At the LDA level, Rb2YGaBr6 (space group R-3) shows an average volume per atom of 33.0 Å³ per atom. At the GGA-PBEsol level, MgGeSe2 (space group P-3m1) shows an E_f of -0.69 eV per atom. According to GGA-PBEsol, Cs5F4I (space group C2/m) has a min. optical phonon freq. at Γ (imag. as negative) of 26.42 cm-1, a mean high-frequency relative permittivity of 2.529 and a static refractive index n(0) averaged over directions of 1.590. According to MACE-MPA-0 (machine-learned potential), NiSnTe2 (space group R-3m) has an E_f of -0.14 eV per atom. According to GGA-PBEsol, platinum monoboride (space group I4/mmm) (remark: doubtful: it relaxed to a cell whose proportions differ from the given one's by over 8%) has an average volume per atom of 13.5 Å³ per atom. In the lab, PtB (P63/mmc) shows a volume of 9.91 Å³/atom (diffraction). According to optB88-vdW, WPd2 (space group Immm) (+3% biaxial strain in the (001) plane) has a density of states within about 0.2 eV of the Fermi energy of 0.627 states/eV per atom, a mean magnitude of the group velocity on the Fermi surface of 4.880 10⁵ m/s, an energy difference ΔE with respect to the unstrained lattice of 37.13 meV atom⁻¹ and an avg. in-plane stress (+ = tension) of 12.36 GPa. At the r²SCAN level, NaCd2GaSe3S (space group Cm) shows a mean high-frequency relative permittivity of 5.471 and a static refractive index n(0) averaged over directions of 2.339. According to r²SCAN+SOC, ZrAg5Ga (space group P4/mmm) has an E_f of 0.16 eV per atom. According to r²SCAN+SOC, Mg3PtAu2 (space group P4/mmm) has an E_f of -0.69 eV per atom. At the r²SCAN level, KLaIn2I6 (space group R3) shows a calculated minimum direct band gap of 2.550 eV. At the HSE06 level, Ga2AlIn2As5 (space group R3m) shows an E_f of -0.43 eV per atom. According to HSE03, RuCoNiAl3 (space group P4mm) has a min. optical phonon freq. at Γ (imag. as negative) of 138.2 cm-1. According to HSE06, greenockite (cadmium monosulfide) has a calculated minimum direct band gap of 1.993 eV. When it is measured, the band gap is 2.53 eV (hexagonal). At the LDA level, Mo2BGe (space group P63/mmc) shows a density of states within about 0.2 eV of the Fermi energy of 0.455 states/eV per atom. At the LDA level, Ti4NiPt3Ge4 (space group P-43m) shows a CBM effective mass of 1.23 mₑ. According to GW (G0W0@HSE06), NaMg4Sb3 (space group R-3m) has a calculated minimum direct band gap of 1.833 eV. At the HSE06 level, NbAu4 (space group I4/m) shows an average volume per atom of 17.3 Å³ per atom. According to r²SCAN, Ga4Te3Se3 (space group P1) has an average volume per atom of 28.9 Å³ per atom. According to GGA-PBEsol, InGa3PSb2As (space group Pmm2) (-3% [001] uniaxial strain) has an energy difference ΔE with respect to the unstrained lattice of 4.402 meV atom⁻¹ and a tension-positive uniaxial stress of -1.611 GPa. According to HSE06, HgSnSeTe (space group P3m1) (remark: doubtful: it includes the strain energy of another functional's geometry) has an E_f of -0.16 eV per atom. According to HSE03, CsMg4Bi3 (space group P4/mmm) (remark: without LO-TO splitting) has a top zone-centre optical mode of 259 cm-1. At the r²SCAN level, PtZnAu2 (space group I4/mmm) shows a density of 16.84 g/cm3, a mean nearest-neighbour distance of 2.743 Å, an a of 4.016 Å, a unit-cell parameter c of 16.00 Å, an avg. distance from Au to its 12 NNs of 2.871 Å and an avg. distance from Zn to its 12 NNs of 2.844 Å. According to r²SCAN, MgZnSn2As4 (space group I-4) has an a of 5.965 Å, a unit-cell parameter c of 11.90 Å, a density of 4.917 g/cm3 and a mean nearest-neighbour distance of 2.532 Å. At the GGA-PBEsol level, TaVGe (space group Fmmm) (same cell size and shape as TaNbGe) shows a density of states within about 0.2 eV of the Fermi energy of 0.984 states/eV per atom, a directionally averaged bare plasma frequency of 3.094 eV and a ρ × λ (directional average) of 13.44 10⁻¹⁶ Ω m².